Formula, Symmetry, Theory, Enthalpy of formation [eV atom⁻¹], measured
ThPd₅, #191, r2SCAN, -0.62, -
CsCuSe, Cmcm, HSE06, -0.83, -
trisulfur dichloride (S₃Cl₂), #5, r2SCAN+rVV10, -0.16, -
trilead diarsenate (Pb₃(AsO₄)₂), #166, r2SCAN+rVV10, -1.48, "Pb3(AsO4)2 (phase not stated): formation enthalpy -1780.2 kJ/mol (single crystal, 298.15 K)"
BaCdAs₂O₇, #2, r2SCAN, -1.87, -
Y3InSb4O16, P2, HSE06, -2.21, -
dithallium tritelluride (Tl₂Te₃), #15, r2SCAN, -0.23, "formation enthalpy -90.2 kJ/mol (at 298 K, by electromotive force measurements)"
LuCo₃B₂, #191, r2SCAN, -0.44, -
Ca₂AuPb, #123, r2SCAN, -0.76, -
delafossite CuAlO2, R-3m, r2SCAN+rVV10, -2.33, -
TeO3, R-3c, r2SCAN, -0.93, formation enthalpy -348 kJ/mol (298 K)
YPdPt₂, #123, r2SCAN, -1.01, -
NaInO, #63, r2SCAN, -1.28, -
ScInS₂Cl₂, #13, r2SCAN, -1.65, -
NaBa₂MnH₆, #225, r2SCAN, -0.41, -
MgInGaS₄, #160, r2SCAN+rVV10, -1.03, -